Simulation summary

BeCd2O3 (Cmc21), (110) facet, slab thickness = 10.0 Å / DFT-r2SCAN / ionization potential (IP) 5.50 eV
geikielite (MgO3Ti), (10-11) facet, slab thickness = 12.5 Å / DFT-HSE06 / ionization potential (IP) 7.28 eV
2H delafossite CuO2Y, (11-20) facet, slab thickness = 8.8 Å / DFT-r2SCAN / ionization potential (IP) 3.77 eV
Hf2Se6Ti (P-31m), two-dimensional crystal, 1L / HSE06+D3 / ionization potential (IP) 5.87 eV
Mo3Se4Te4W, two-dimensional crystal / r2SCAN+D3(BJ)-ATM (remark: doubtful) / ionization potential (IP) 5.66 eV
CsPdRbSe2 (Imm2), (010) facet, slab thickness = 11.4 Å / DFT-PBEsol / ionization potential (IP) 3.90 eV
GeS2Se4Sn2, two-dimensional crystal / DFT-HSE06 / ionization potential (IP) 6.48 eV
N3NbSr2 (C2/c), (001) facet, slab thickness = 12.5 Å / DFT-HSE06 / ionization potential (IP) 4.57 eV
Al3GaInSb5 (R3m), (11-20) facet, slab thickness = 6.6 Å / DFT (LDA) / ionization potential (IP) 4.91 eV
AsRhTe (P213), (001) facet, slab thickness = 12.3 Å / vdW-DF-cx / ionization potential (IP) 4.74 eV
GeSe5Sn4 (I4), (110) facet, slab thickness = 13.1 Å / MVS / ionization potential (IP) 4.30 eV
Br4Cs5H (I4/mmm), (110) facet, slab thickness = 10.7 Å / mBEEF / ionization potential (IP) 4.03 eV
Bi2F12Zn, O_F defect (site 2 of 6) in a sheet, with 2.78% oxygen / HISS / ionization potential (IP) 12.40 eV
AlAs3Ga2 (Cc), (010) facet, slab thickness = 3.5 Å / HLE16 / ionization potential (IP) 6.70 eV
I6Rb2Re (Fm-3m), (111) facet, slab thickness = 13.0 Å / TASK (remark: not the ground state) / ionization potential (IP) 5.87 eV
BrNaO2 (P21/c), (010) facet, slab thickness = 11.3 Å / HISS / ionization potential (IP) 6.06 eV
CaO3Sn (Cmcm), (110) facet, slab thickness = 12.0 Å / r2SCAN+D3(BJ)-ATM / ionization potential (IP) 5.84 eV; vs measured: CaO3Sn (Pnma): ionisation energy = 8.207 eV (film, 17 nm, in situ UPS)
Cs2Sb (Pnma), (010) facet, slab thickness = 9.5 Å / DFT-PBEsol (remark: doubtful) / ionization potential (IP) 1.54 eV
ScSe2, two-dimensional crystal / vdW-DF3-opt2 / ionization potential (IP) 6.23 eV
Ag2PdF4, (010) film, about 9 Å thick (on the ordered crystal's own axes), with H for the outermost F / DFT-r2SCAN / ionization potential (IP) 5.83 eV
BiIrS (Pca21), (100) facet, slab thickness = 6.1 Å / HISS+SOC / ionization potential (IP) 4.91 eV
AsIn3P2 (Pmn21), (100) facet, slab thickness = 6.3 Å / TASK / ionization potential (IP) 5.29 eV
KHfO3 (C2/c), (110) surface, 7.7 Å film / rMS-RPBEl / ionization potential (IP) 3.96 eV
HgSSn (P3m1), (11-20) facet, slab thickness = 5.9 Å / DFT (LDA) / ionization potential (IP) 5.13 eV